formula; space group; system; functional; remark; theoretical band gap [eV]; lab value
SiO2(110) slab; I-4, No. 82; 6.3 Å thick; PBE; -; 3.4; bulk SiO2 (phase not stated): band gap 9.0 eV (300 K)
SnGeN2; Ima2; (010) surface, 11.5 Å film; PBEsol; -; 0.6; -
KI; Fm-3m, No. 225; -; HSE06@PBE; -; 4.7; band gap 6.2 eV (rocksalt)
Pt6SeS5Te6; P31m, No. 157; -; r2SCAN+D3(BJ); -; 0.0; -
double perovskite Ba2ZnMoO6; -; -; PBEsol; -; 2.2; -
SnSSe; P-3m1, No. 164; two-dimensional structure, 2L; GLLB-SC; -; 1.6; SnSSe (alloy, P-3m1): band gap 1.59 eV (nanostructure, diffuse reflectance)
PdTeSe(11-20) slab; P3m1, No. 156; 3.9 Å thick; PBEsol; doubtful: the gap is so narrow that the bands may be crossed or inverted; 0.1; -
corundum-type Ti2O3; R-3c; -; RPBE; -; 0.0; band gap 0.1 eV (corundum, approximate, low-temperature insulating phase)
ordered Sn0.25Si0.75O2; C2/m, No. 12; -; PBE+D3(BJ); -; 3.1; -
ordered Mo0.5W0.5S2; C2/m, No. 12; two-dimensional structure, 1 monolayer; PBE+D3(BJ); -; 1.8; Mo0.5W0.5S2 (alloy, P63/mmc): optical gap 1.87 eV (1 layer, reflectance contrast at room temperature)
ordered Sr0.5Ca0.5F2(11-20) slab; R-3m, No. 166; 5.9 Å thick; PBEsol; -; 5.4; -
HgMg2Se3; Imm2, No. 44; -; HSE06@PBE; -; 2.1; -